DFT results

## Ga2Al2AsSb3 (#156), biaxially strained by +2% in the (11-20) plane, cell otherwise fixed
r2SCAN meta-GGA results
remark: without LO-TO splitting
highest-frequency Γ mode without LO–TO splitting: 316 cm^-1

## LiKSTe4 (#82)
GGA-PBEsol results
remark: doubtful: it relaxed to a cell whose proportions differ from the given one's by over 8%; without LO-TO splitting
highest-frequency Γ mode without LO–TO splitting: 524 cm^-1

## Sr2CAs2BrI (Cm)
GGA-PBEsol results
remark: without LO-TO splitting
highest-frequency Γ mode without LO–TO splitting: 1083 cm^-1

## Ag2LuGaSe2Te2 (C2)
r2SCAN meta-GGA results
remark: without LO-TO splitting
highest-frequency Γ mode without LO–TO splitting: 217 cm^-1

## NaAlVO4 (#82)
GGA-PBEsol results
remark: without LO-TO splitting
highest-frequency Γ mode without LO–TO splitting: 854 cm^-1

## Cs2MgPbS4 (#121)
LDA+SOC results
remark: without LO-TO splitting
highest-frequency Γ mode without LO–TO splitting: 334 cm^-1

## Na2SrCdCl6 (Fm-3m)
MACE-MPA-0 (machine-learned potential) results
remark: without LO-TO splitting
highest-frequency Γ mode without LO–TO splitting: 285 cm^-1

## Si7C (#38)
MACE-MPA-0 (machine-learned potential) results
remark: without LO-TO splitting
highest-frequency Γ mode without LO–TO splitting: 507 cm^-1

## MgNbCuNi (#216)
GGA-PBEsol results
remark: without LO-TO splitting
highest-frequency Γ mode without LO–TO splitting: 314 cm^-1

## calcium dichloride (#225)
PET-OMAD-S (machine-learned potential) results
remark: without LO-TO splitting
highest-frequency Γ mode without LO–TO splitting: 192 cm^-1

## Sc2TaPt3 (#71)
GGA-PBEsol results
remark: without LO-TO splitting
highest-frequency Γ mode without LO–TO splitting: 229 cm^-1

## LiCa4Ga3N6 (#229)
SevenNet-0 (machine-learned potential) results
remark: without LO-TO splitting
highest-frequency Γ mode without LO–TO splitting: 782 cm^-1

## Pd2SSe (#115)
DFT-LDA results
remark: without LO-TO splitting
highest-frequency Γ mode without LO–TO splitting: 398 cm^-1

## YTi2N3 (I4/mmm), at 1.5 GPa
SevenNet-0 (machine-learned potential) results
remark: without LO-TO splitting
highest-frequency Γ mode without LO–TO splitting: 532 cm^-1

## CaAlGaPo4 (#23)
GGA-PBEsol results
remark: without LO-TO splitting
highest-frequency Γ mode without LO–TO splitting: 278 cm^-1

## SrCu2GeSi (#107)
GGA-PBEsol results
remark: without LO-TO splitting
highest-frequency Γ mode without LO–TO splitting: 298 cm^-1

## NbInO2 (R-3m), on the lattice of VInO2
GGA-PBEsol results
remark: without LO-TO splitting
highest-frequency Γ mode without LO–TO splitting: 547 cm^-1

## Cs2SeCl4Br2 (I4/mmm), +1.5% biaxial strain in the (001) plane
GGA-PBEsol results
remark: without LO-TO splitting
highest-frequency Γ mode without LO–TO splitting: 261 cm^-1

## HfGa2Al3 (#115)
SevenNet-0 (machine-learned potential) results
remark: without LO-TO splitting
highest-frequency Γ mode without LO–TO splitting: 283 cm^-1

## silicon dioxide (#62)
r2SCAN meta-GGA results
remark: without LO-TO splitting
highest-frequency Γ mode without LO–TO splitting: 1020 cm^-1
measured: SiO2 (P42/mnm): highest zone-centre phonon = 966.2 cm⁻¹ (Raman)

## BaSrLaRuO6 (#146), +3% uniaxial deformation along [11-20], cell otherwise fixed
r2SCAN meta-GGA results
remark: not the ground state; without LO-TO splitting
highest-frequency Γ mode without LO–TO splitting: 702 cm^-1

## RbAg2H2F (#139), using the RbK2H2F cell parameters
GGA-PBEsol results
remark: without LO-TO splitting
highest-frequency Γ mode without LO–TO splitting: 1678 cm^-1

## W3Si4 (#139)
r2SCAN meta-GGA results
remark: without LO-TO splitting
highest-frequency Γ mode without LO–TO splitting: 443 cm^-1

## PCl2Br (#1), using the AsCl2Br cell parameters
HSE06+D3(BJ) results
remark: without LO-TO splitting
highest-frequency Γ mode without LO–TO splitting: 482 cm^-1